Compound, Space group, Functional, Remark, Result, measured
Na2Mg(CO3)2, R-3, revTPSS, -, theoretical minimum direct energy gap 4.83 eV, -
C15 ZrMo2, -, vdW-DF2, -, isotropic shear modulus 49.9 GPa; polycrystalline Young's modulus E 136 GPa; isotropic Poisson ratio ν 0.366; elastic constant C11 226 GPa; elastic constant C12 142 GPa; elastic constant C13 142 GPa, "shear modulus 66.1 GPa (C15 Laves, polycrystal, sample with 5% Mo, corrected for porosity, ultrasonic pulse-echo)"
ordered Ba0.5Sr0.5TiO3, No. 225, PBE0, -, theoretical VBM–CBM gap 4.0 eV, "Ba0.5Sr0.5TiO3 (alloy, Pm-3m): optical gap 3.96 eV (film)"
vacancy-ordered double perovskite rubidium hexabromostannate(IV), No. 225, MS2, -, volume 35 Å^3/atom, -
V2GeC, No. 194, "PBEsol, at 300 K with vibrations, on the crystal relaxed again in that", -, volume 12 Å^3/atom, -
haydeeite (Cu3Mg(OH)6Cl2), -, optB86b-vdW, -, unit-cell edge length a 6.242 Å; cell length c 5.729 Å, "a = 6.273, c = 5.747 Å (293 K, diffraction)"
bismuth tellurium iodide, No. 156, r2SCAN+D3, -, formation energy per atom -0.4 eV atom⁻¹, "formation enthalpy -82.58 kJ/mol (298 K, EMF data of Aliev and Babanly 2008)"
half-Heusler HfCoSb, -, BLYP, -, unit-cell edge length a 6.161 Å, a = 6.038 Å
copper diphosphide, No. 14, revPBE, -, volume 17 Å^3/atom, volume 16.14 Å³/atom (diffraction)
3R-copper aluminum dioxide, -, r2SCANh, -, formation energy per atom -2.3 eV atom⁻¹, -
indium monoiodide, No. 63, BLYP, it relaxed far from the starting structure, high-frequency relative permittivity 3.34, electronic permittivity 7.7
LaRh, No. 63, PBE0, -, volume 24 Å^3/atom, -
LiCu3TiS4, No. 215, rev-vdW-DF2, -, formation energy per atom -0.9 eV atom⁻¹, -
dicopper antimonide, No. 129, optB86b-vdW, -, volume 16 Å^3/atom, volume 16.28 Å³/atom (diffraction)
cobalt diphosphide, No. 14, r2SCAN-L, -, theoretical VBM–CBM gap 0.5 eV, "band gap 0.34 eV (powder, temperature dependence of resistivity)"
rock-salt rubidium iodide, No. 225, hybrid DFT (HSE06), -, theoretical minimum direct energy gap 4.76 eV, band gap 6.1 eV (rocksalt)